Calculated properties

HSEsol run on sodium zinc phosphide NaZnP in P63/mmc, No. 194 finished: ΔHf = -0.48 eV/atom
DFT (PBE) run on intermetallic ErTi3Bi4 in Fmmm, No. 69 finished: ΔHf = -0.39 eV/atom
r²SCAN+rVV10 run on intermetallic LiMgNi3Ga in P63mc, No. 186, no spin finished: mean atomic volume = 12.9 Å³/atom
r2SCAN meta-GGA run on LuPdSn in Pnma finished: mean atomic volume = 21.1 Å³/atom
r2SCAN meta-GGA run on Y4CO2Se2 in R-3m, No. 166 finished: mean atomic volume = 18.6 Å³/atom
r2SCAN meta-GGA run on intermetallic YHf2CuGa2 in Cmcm, No. 63 finished: G = 49 GPa, Young's modulus = 127 GPa
r2SCAN meta-GGA run on Fe2B2O5 in P-1, No. 2 finished: G = 37 GPa, Young's modulus = 101 GPa
r2SCAN meta-GGA run on Na2TcF6 in P42/mnm finished: transport spin polarization for the optimal current direction = 0.0 %, maximal altermagnetic spin-splitting energy = 0.00 eV, average AM spin splitting = 0.000 eV, energy by which the lowest altermagnetic ordering is favored over its best non-AM competitor = 0.0 meV per magnetic atom
r2SCAN meta-GGA run on LiZn2BO4 in I-42m, No. 121 finished: ΔHf = -2.07 eV/atom
r²SCAN+U run on LiZnFeV2O8 in P1, No. 1 finished: volumetric mass density = 3.72 g/cm3
DFT (PBE) run on VN in P63/mmc finished: ΔHf = -1.05 eV/atom [observed: VN (Fm-3m): formation enthalpy -52 kcal/mol, or -1.13 eV/atom (298 K)]
r²SCAN+D4 run on CdZnAsBr7 in P63mc, No. 186 finished: mean atomic volume = 33.1 Å³/atom
r2SCAN meta-GGA run on CuFeTeSe in I212121, No. 24 finished: volumetric mass density = 5.74 g/cm3, cohesive energy = 3.55 eV/atom
r2SCAN meta-GGA run on rubidium potassium indium fluoride Rb2KInF6 in Cc, No. 9 finished: mean atomic volume = 20.8 Å³/atom [observed: Rb2KInF6 (Fm-3m): volume 18.78 Å³/atom (298 K, diffraction)]
r²SCAN+rVV10 run on LiGaGeSe4 in I-4, No. 82 finished: net magnetization = 0.00 Bohr magnetons per atom
r2SCAN meta-GGA run on magnesium iron indium sulfide MgFeInS4 in P3m1, No. 156 finished: ΔHf = -0.89 eV/atom
r2SCAN meta-GGA run on intermetallic BaAu2Zn3 in Cmcm, No. 63 finished: volumetric mass density = 9.69 g/cm3, cohesive energy = 2.71 eV/atom, N(EF) = 0.41 per eV per atom
r2SCAN meta-GGA run on ruthenium boride RuB in P63/mmc, No. 194 finished: G = 221 GPa, Young's modulus = 539 GPa
r²SCAN+rVV10 run on ordered Na0.5Li0.5BeN in C2221, No. 20 finished: volumetric mass density = 2.01 g/cm3, energy above the convex hull of competing phases = 44 meV/atom, cohesive energy = 4.21 eV/atom
r2SCAN meta-GGA run on manganese platinum silicide MnPtSi in Pnma, No. 62, no spin finished: G = 86 GPa, Young's modulus = 230 GPa
r2SCAN meta-GGA run on PbSiO4 in I41/amd finished: mean atomic volume = 11.6 Å³/atom
r2SCAN meta-GGA run on cesium indium fluoride CsInF3 in Fm-3m, No. 225 finished: volumetric mass density = 4.89 g/cm3, energy above the convex hull of competing phases = 43 meV/atom, cohesive energy = 3.87 eV/atom
r2SCAN meta-GGA run on intermetallic LaFeSn in C2/m, No. 12, no spin finished: ΔHf = -0.18 eV/atom
HSE06 hybrid DFT run on lithium niobium sulfide Li3NbS4 in Pmn21, No. 31 finished: computed Eg^dir = 2.34 eV